Calculated properties

CoPdTi2 (space group Pm, #6) by EAM (force field) (remark: doubtful: it relaxed to a cell whose proportions differ from the given one's by over 8%) -> mean atomic volume 15.5 Å^3/atom
PdPt4Ni3 (space group I4/mmm) by DFT-r2SCAN (remark: doubtful) -> mean atomic volume 13.7 Å^3/atom
lead sulfide (PbS) (space group Amm2, #38) by DFT-HSE06 -> mean atomic volume 32.4 Å^3/atom; vs measured: PbS (Fm-3m): volume = 26.15 Å³/atom (diffraction)
Ag2CdSiSTe3 (space group P1), P1 order with 50% unlike pairs by PET-MAD-S 1.6 (machine-learned potential) -> mean atomic volume 29.0 Å^3/atom
C20H8S2 (space group P2_1/c, #14), 1.5 GPa by rVV10 -> mean atomic volume 9.7 Å^3/atom; vs measured: C20H8S2 (P21/c) at ambient pressure: volume = 10.75 Å³/atom (173 K, diffraction)
Ti2Co3NiSiGe3 (space group P1, #1), ε_[100] = +2%, uniaxial by DFT-HSE06 -> mean atomic volume 13.4 Å^3/atom
CCl3F3Si (space group C2/m), at 1.5 GPa by HSE06+D3 -> mean atomic volume 19.0 Å^3/atom; vs measured: CCl3F3Si (C2/m) at ambient pressure: volume = 21.24 Å³/atom (diffraction)
NiAlPb (space group F-43m, #216) by mBEEF -> mean atomic volume 18.0 Å^3/atom
rutile SnO2 (space group P42/mnm) by DFT-PBEsol -> mean atomic volume 12.2 Å^3/atom; vs measured: volume = 11.92 Å³/atom (diffraction)
keatite (silica), ε_[001] = -1.5%, uniaxial by CHGNet 0.3.0 (machine-learned potential) -> mean atomic volume 14.6 Å^3/atom; vs measured: unstrained SiO2 (P43212): volume = 13.22 Å³/atom (293 K, diffraction)
C2H8IN (space group C2/m, #12), 4.5 GPa by PET-OMAD-S+D3(BJ) (machine-learned potential) (remark: doubtful: it relaxed to a cell whose proportions differ from the given one's by over 8%) -> mean atomic volume 8.2 Å^3/atom
TaPtSe4 (space group P2/m, #10) by r²SCAN+D3(BJ) -> mean atomic volume 22.7 Å^3/atom
C4H20B4Cl2N2O6 (space group P-1), +1.6% uniaxial strain along [010] by rVV10 -> mean atomic volume 9.4 Å^3/atom
Ti2CrRh (space group P4/mmm) by DFT-PBEsol -> mean atomic volume 13.8 Å^3/atom
Zr3Pd3Al2Ga (space group Amm2), Amm2 order with 50% unlike pairs by DFT-r2SCAN -> mean atomic volume 17.6 Å^3/atom
C16H11ClO (space group P1, #1), biaxially strained by -1% in the (001) plane by r²SCAN+D3(BJ)-ATM -> mean atomic volume 9.9 Å^3/atom; vs measured: unstrained C16H11ClO (P1): volume = 10.22 Å³/atom (100 K, diffraction)
Ti6IrPd (space group Pm-3, #200) by SevenNet-l3i5 (machine-learned potential) -> mean atomic volume 16.0 Å^3/atom
RhNi7 (space group Fm-3m, #225) by DFT-r2SCAN -> mean atomic volume 11.1 Å^3/atom
CrRu3 (space group Pmm2, #25) by DFT-r2SCAN -> mean atomic volume 13.1 Å^3/atom
Hf2Cu2GeSiAs2 (space group P-4m2, #115) by DFT-r2SCAN -> mean atomic volume 16.1 Å^3/atom
ZrPtO4 (space group I4_1md, #109) by TM -> mean atomic volume 12.0 Å^3/atom
beta-tin monosulfide, biaxially strained by +3% in the (001) plane by DFT-HSE06 -> mean atomic volume 25.6 Å^3/atom; vs measured: unstrained SnS (Pnma): volume = 24.19 Å³/atom (diffraction)
Pt2Cu3 (space group I4/mmm) by DFT-PBEsol -> mean atomic volume 12.9 Å^3/atom
CaTl2As2 (space group P6_3/mmc, #194) by optB88-vdW -> mean atomic volume 29.8 Å^3/atom
Ge3Si4C3 (space group Cm, #8), 4 GPa by DFT-PBEsol (remark: doubtful: it relaxed to a cell whose proportions differ from the given one's by over 8%) -> mean atomic volume 13.5 Å^3/atom
copper nickel tin sulfide (Cu2NiSnS4) (space group Fmm2, #42) by PET-OMat-S (machine-learned potential) -> mean atomic volume 19.3 Å^3/atom
cobalt phosphosulfide (CoPS) (space group Pmn2_1, #31) by DFT-HSE06 -> mean atomic volume 13.3 Å^3/atom
TaNbAsO7F (space group Amm2, #38) by DFT-r2SCAN -> mean atomic volume 11.2 Å^3/atom
KAsHf2O6 (space group Amm2, #38) by DFT-r2SCAN -> mean atomic volume 13.7 Å^3/atom
carbon dioxide (CO2) (space group P4_2/mnm, #136), P42/mnm symmetry prior to optimization by r²SCAN+D4 -> mean atomic volume 14.0 Å^3/atom; vs measured: CO2 (Pa-3): volume = 14.82 Å³/atom (150 K, diffraction)
HfTiMo2O10 (space group P-1, #2), ε_[001] = +2.4%, uniaxial by r²SCAN+rVV10 -> mean atomic volume 14.6 Å^3/atom
Ba6MgHg (space group I4/mmm, #139) by DFT-HSE06 -> mean atomic volume 53.7 Å^3/atom